DFT results

K6Ag2IBr3 [C2, no. 5] by HSE06 → calculated E_g (direct) 2.375 eV
double perovskite Ba2ScSbO6 by HSE06 → calculated E_g (direct) 5.359 eV; vs expt.: band gap = 4.2 eV (powder, diffuse reflectance)